Computed values

Rb<sub>2</sub>MgHF<sub>3</sub>, (100)-oriented film, about 10 Å thick ({100} on the underlying tetragonal axes), with Cs for the outermost Rb / HSE06 / calculated E<sub>g</sub> (direct) 4.265 eV
In<sub>4</sub>GaAsSb<sub>4</sub> [I-4m2] / HSE06 / calculated E<sub>g</sub> (direct) 0.215 eV
WMo4S10 [Cm], sheet, 1 layer / r²SCAN / calculated E<sub>g</sub> (direct) 1.819 eV; vs measured: Mo0.8W0.2S2 (alloy, P63/mmc): optical gap = 1.82 eV (monolayer, PL emission energy, photoluminescence)
TlNbOF4 [C2], (100) surface, 13.9 Å film / HSE06 / calculated E<sub>g</sub> (direct) 5.104 eV
hashemite (BaCrO<sub>4</sub>), (100) surface, 4.5 Å film / HSE06 / calculated E<sub>g</sub> (direct) 4.645 eV; vs measured: bulk BaCrO4 (Pnma): band gap = 2.63 eV
PbSn<sub>2</sub>S<sub>2</sub>Se [Cmc2<sub>1</sub>], (110) surface, 5.7 Å film / HISS / calculated E<sub>g</sub> (direct) 2.656 eV
MgZn4O5 [Immm], (010) surface, 6.4 Å film / HSE06 / calculated E<sub>g</sub> (direct) 2.775 eV; vs measured: Zn0.8Mg0.2O (alloy, Fm-3m): smallest direct gap = 4.73 eV (film, abstract says band gap)
KIrS<sub>2</sub> [R-3m] / optB86b-vdW / calculated E<sub>g</sub> (direct) 1.324 eV
Cu2GeSSe2 [Cmc21], (100) surface, 5.8 Å film / HSE06 / calculated E<sub>g</sub> (direct) 2.080 eV
Mg<sub>2</sub>Nb<sub>2</sub>O<sub>7</sub> [C2/m], (010) surface, 8.7 Å film / HSE06 / calculated E<sub>g</sub> (direct) 5.391 eV
MgZn2P2 [P-3m1], (11-20) surface, 5.9 Å film / HSE06 / calculated E<sub>g</sub> (direct) 1.325 eV
W<sub>2</sub>SeTe<sub>3</sub> [P2<sub>1</sub>/m], two-dimensional (2D) nanosheet, 1 layer / HSE06 / calculated E<sub>g</sub> (direct) 1.574 eV